{"compound": "ordered Ge₀.₂₅Si₀.₇₅O₂", "space_group": "C2", "system": "uniaxial [001] strain of -2%", "method": "PBEsol", "energy relative to the unstrained cell [meV/atom]": 1.152, "uniaxial stress, positive in tension [GPa]": -0.805}
{"compound": "tetrataenite (FeNi)", "system": "pressurized to 1.5 GPa", "method": "LDA", "density of states within about 0.2 eV of the Fermi level [states/eV per atom]": 0.832, "mean Fermi velocity [10⁵ m/s]": 3.542, "spin polarisation near the Fermi level [%]": 2.59, "largest spin moment on one atom [μB]": 2.252, "experimental value": "FeNi (alloy, Fm-3m) at ambient pressure: ordered moment = 2.6 μB (for Fe, neutron diffuse scattering)"}
{"compound": "HfSnS₂Se₂", "space_group": "P3m1", "method": "HSE06", "theoretical smallest direct gap [eV]": 2.153}
{"compound": "Ga₄N₃As", "space_group": "Pmm2", "system": "[010]–[100] shear strain: +0.75%", "method": "PBEsol+D3", "theoretical band gap [eV]": 0.00}